Computed values

When SrB4O7 (Pmn21) is measured, the optical gap is 10.33 eV (orthorhombic Pmn21, optical absorption edge). DD-r²SCANH with spin-orbit coupling gives strontium tetraborate (space group Pmn21, orthorhombic) a calculated band gap E_g of 11.24 eV.
r2SCAN predicts that HgK2Sr2 (space group I4/mmm, tetragonal) has a calculated band gap E_g of 0.00 eV.
HSE06 gives AsHgO4Zn (space group P-1, triclinic) a calculated band gap E_g of 3.72 eV.
HSE06 gives Na2HfSe3 (space group C2/c) a calculated band gap E_g of 2.44 eV.
evGW0 gives CdH6OsSr (space group F-43m, cubic) a calculated band gap E_g of 3.81 eV.
HSE06 predicts that BaCaZnP2 (space group Cmc21) has a calculated band gap E_g of 1.22 eV.
HSE06 predicts that Ba(N3)Cl (space group I-4m2) has a calculated band gap E_g of 5.42 eV.
HSE06 gives CdI2-type magnesium diiodide a calculated band gap E_g of 4.42 eV.
HSE06 gives B21CdN21 (space group P3, trigonal) a calculated band gap E_g of 4.12 eV.
HSE06 predicts that Cr3S2ScSe4 (space group P-1, triclinic) has a calculated band gap E_g of 0.76 eV.
r²SCAN+D4 gives iodine(III) chloride (space group P-1, triclinic) a calculated band gap E_g of 1.86 eV.
r2SCAN gives AuInLi2 (space group F-43m, cubic) a calculated band gap E_g of 0.00 eV.
HSE06 gives BaLi2Mg2Si2 (space group R-3m, rhombohedral) a calculated band gap E_g of 0.00 eV.
r2SCAN predicts that Ga2Ra (space group P6/mmm, hexagonal) has a calculated band gap E_g of 0.00 eV.
HSE06 predicts that Cd3Cl6S8Ti4 (space group P-3, trigonal) has a calculated band gap E_g of 0.69 eV.
r2SCAN predicts that GeLa3N (space group Pnma, orthorhombic) has a calculated band gap E_g of 0.00 eV.
Experimentally, BaGe3 (P63/mmc) has a band gap of 0 eV (a metal, no gap). PBEsol predicts that BaGe3 (space group Pm-3m, cubic) has a calculated band gap E_g of 0.00 eV.
HSE06 gives chalcopyrite-type LiN2P a calculated band gap E_g of 5.14 eV.
PBE gives ScPtSi (space group Pnma) a calculated band gap E_g of 0.00 eV.
HSE06 gives Cd2Hg2MgTe5 (space group I-4m2, tetragonal) a calculated band gap E_g of 0.99 eV.
r2SCAN predicts that Ca4K2O16Si4U (space group P-1, triclinic) has a calculated band gap E_g of 2.32 eV.
DD-r²SCANH with spin-orbit coupling gives AuK2P (space group Cmcm, orthorhombic) a calculated band gap E_g of 1.76 eV.
r²SCAN+rVV10 predicts that indium tribromide (space group C2/m, monoclinic) has a calculated band gap E_g of 3.01 eV.
Measurements on VO2 (monoclinic M1, P21/c) find an optical gap of 0.6 eV (insulating phase). r²SCAN+rVV10 gives rutile vanadium(IV) oxide a calculated band gap E_g of 0.00 eV.
GW (G0W0 from r²SCAN) gives NaCaSb (space group P-62m) a calculated band gap E_g of 1.97 eV.
G0W0 with spin-orbit coupling predicts that Ba2TiGe2O8 (space group P4bm) has a calculated band gap E_g of 6.29 eV.
r2SCAN gives cubic BaCl2 (space group Fm-3m) a calculated band gap E_g of 6.08 eV.
HSE06 predicts that Li3Se4TiTl (space group P-43m, cubic) has a calculated band gap E_g of 3.11 eV.
DD-r²SCANH with spin-orbit coupling gives zircon-type lutetium orthoarsenate a calculated band gap E_g of 7.59 eV.
DD-RSH-CAM with spin-orbit coupling predicts that Mg2N3Ta (space group C2/m, monoclinic) has a calculated band gap E_g of 2.35 eV.
Experimentally, AgCuS (room-temperature orthorhombic (beta), Cmc21) has a band gap of 1.25 eV (powder, 300 K, diffuse reflectance). r2SCAN predicts that AgCuS (space group Cmme) has a calculated band gap E_g of 0.45 eV.
HSE06 gives Cl4Cs2Sn (space group Aea2, orthorhombic) a calculated band gap E_g of 3.47 eV.